Calculated properties

Formula, Space group, System, Theory, Result, measured
ordered W0.5Mo0.5Te2, C2/m, "+1.6% [001] uniaxial strain, lateral dimensions fixed", rev-vdW-DF2, average nearest-neighbor distance 2.737 Å; distance from molybdenum to the closest atom in its first coordination shell 2.734 Å; first-shell Mo bond distance (max.) 2.747 Å, -
LuS, F-43m, -, PBE+D3, E_f -1.6 eV/atom, "LuS (Fm-3m): formation enthalpy -416.6 kJ/mol (powder, 298 K, Knudsen effusion mass spectrometry with Gibbs-Duhem integration)"
Ni5Si3, Cmmm, -, PBE, compression modulus 202 GPa, -
gamma-indium(II) selenide, -, -0.8% uniaxial deformation along [11-20], PBE+D3(BJ), electron effective mass 0.07 m0, "unstrained InSe (layered, R3m): electron mass 0.081 m_e (along c, cyclotron resonance)"